Computed values

With DFT (r2SCAN), we obtain for cubic SrTiO3 [Pm-3m] (+2.4% uniaxial strain along [110]) a computed min. direct gap of 2.643 eV. In the lab, unstrained SrTiO3 (Pm-3m) shows a smallest direct gap of 3.85 eV (spectroscopic ellipsometry at room temperature).
Calculations on PtMn3 [Pm-3m] with PET-OMat-S (machine-learned potential) (remark: not the ground state) yield a V/N of 13.1 Å³ per atom. In the lab, PtMn3 (Pm-3m) shows a volume of 14.08 Å³/atom (diffraction).
With DFT-LDA, we obtain for Sc6TiTe2 [P-62m] (on the lattice of Sc6NiTe2) a net magnetization of 0.01 μB per atom.
With DFT (PBEsol), we obtain for cubic Co2GePd [Fm-3m] (lattice parameters set to Co2NiGe values) a mean nearest-neighbour (NN) spacing of 2.427 Å and a mean bond length between the Pd site and its 8 nearest neighbours of 2.427 Å.
Calculations on tetragonal LuO6Sc2Y [P4/mmm] with AM05 yield a conduction-band effective mass of 0.54 mₑ.
Calculations on cubic GaSb [F-43m] (lattice parameters set to InSb values) with DFT (PBEsol) (remark: doubtful) yield a v_L (polycrystal) of 3.265 km/s, a transverse elastic wave velocity in the polycrystal of 2.225 km/s and a Debye temperature (elastic) of 222.3 K. Experiment gives unstrained GaSb (cubic, F-43m) a Debye temperature of 269 K (300 K).
Calculations on hexagonal CoFe2GdGe2 [P6/mmm] with PBE+U yield a V/N of 15.2 Å³ per atom.
Calculations on tetragonal Al2LaO6Y [I-42m] (under uniaxial strain of -1.2% in the [100] direction) with DFT (PBEsol) yield a conduction-band effective mass of 0.62 mₑ.
Calculations on Ta3VN4O4 [Cm] with LDA+U (remark: doubtful) yield a hole conductivity effective mass (directional harmonic mean) of 1.404 mₑ.
Calculations on ScGaAl2N4 [Pm] (+0.75% uniaxial strain along [010]) with hybrid DFT (HSE06) yield a computed E_gap of 4.39 eV.
With DFT (PBE), we obtain for Fe6Co2PtNi3 [Pm] a V/N of 11.8 Å³ per atom.
Calculations on rhombohedral HfNbO4 [R-3m] with DFT (PBEsol) (remark: doubtful: it includes the strain energy of another functional's geometry) yield a formation energy of -2.97 eV atom⁻¹.
Calculations on triclinic Ge2HfN4O2Si [P1] with DFT (PBE) yield a hole conductivity effective mass (directional harmonic mean) of 3.836 mₑ.
With DFT (PBEsol), we obtain for cubic CoCu [Pm-3m] (remark: without LO-TO splitting) a highest-frequency Γ mode without LO–TO splitting of 281 1/cm.
With DFT-LDA, we obtain for orthorhombic P [Cmce] (pressurized to 0.5 GPa) a wavenumber of the lowest-lying optical phonon at the Brillouin zone centre (negative if imaginary) of 77.42 1/cm.
Calculations on orthorhombic GaLi2 [Cmcm] ((010) biaxial strain, ε = +1.5%) with DFT (r2SCAN) yield a density of states N(E) averaged over approximately E_F ± 0.2 eV of 0.215 states/eV per atom, a strain energy E_s of 1.172 meV per atom and a mean in-plane stress (negative in compression) of 1.191 GPa.
With optB88-vdW, we obtain for a sheet of VSe2 (-0.5% uniaxial strain along a shortest lattice vector) (remark: not the ground state) a workfunction of 5.21 eV.
Calculations on orthorhombic CsCuO [Cmcm] with DFT (PBE) yield a V/N of 27.5 Å³ per atom. In the lab, CsCuO (Cmcm) shows a volume of 25.60 Å³/atom (diffraction).
With DFT (PBE), we obtain for orthorhombic CrHfN2 [Imm2] a formation energy of -0.94 eV atom⁻¹.
Calculations on MnFe4Pd2Ni3 [P4mm] (+1.5% uniaxial strain along [100]) with DFT (PBE) yield a net magnetization of 1.75 μB per atom.
With PBE+D3(BJ), we obtain for monoclinic NbS2Se2W [Pm] (under uniaxial strain of +1.5% in the [010] direction) a V/N of 19.4 Å³ per atom.
With r²SCAN+rVV10, we obtain for a 2D slab of MoS2TaTe2 a density of states N(E) averaged over approximately E_F ± 0.2 eV of 0.557 states/eV per atom.
Calculations on tetragonal AgInNa2O2 [I4mm] with DFT (PBE) (remark: without LO-TO splitting) yield a highest-frequency Γ mode without LO–TO splitting of 495 1/cm.
With rVV10, we obtain for HfMoN2F2 [P-4m2] a largest local magnetic moment (spin contribution) of 1.783 Bohr magnetons.
Calculations on orthorhombic HfO6PbSnSr [Pmmm] with vdW-DF-cx (remark: doubtful) yield a conduction-band effective mass of 0.52 mₑ.
Calculations on a 2D slab of MoSe2 with DFT (PBE) yield a unit-cell parameter a of 3.321 Å, a mean nearest-neighbour (NN) spacing of 2.543 Å and a vertical height h between the lowest and highest atoms of 3.341 Å.
Calculations on tetragonal Se2Ti [P4_2/nmc] with PET-MAD-S 1.6 (machine-learned potential) yield a V/N of 21.9 Å³ per atom. Measurements on Se2Ti (P-3m1) find a volume of 21.80 Å³/atom (diffraction).
With PBE0@PBE, we obtain for hexagonal GaInO3 [P6_3/mmc] ((0001) biaxial strain, ε = -0.8%) a computed min. direct gap of 3.831 eV. In experiments on unstrained GaInO3 (β-Ga2O3 type, C2/m), the band gap is 3.3 eV (approximate).
With MACE-MPA-0 (machine-learned potential), we obtain for HfWO4 [P4/mmm] (-1.5% uniaxial strain along [001]) a V/N of 10.7 Å³ per atom.
Calculations on In3P2As [P63mc] with r²SCAN+rVV10 yield a conduction-band effective mass of 0.07 mₑ.
With DFT (r2SCAN), we obtain for tetragonal AlNbO6Sr2 [P4/mmm] (under uniaxial strain of -0.75% in the [100] direction) a V/N of 12.0 Å³ per atom.
With HSE03, we obtain for rhombohedral O3Sc2 [R-3c] a computed min. direct gap of 6.021 eV. When O3Sc2 (Ia-3) is measured, the band gap is 6.0 eV (approximate).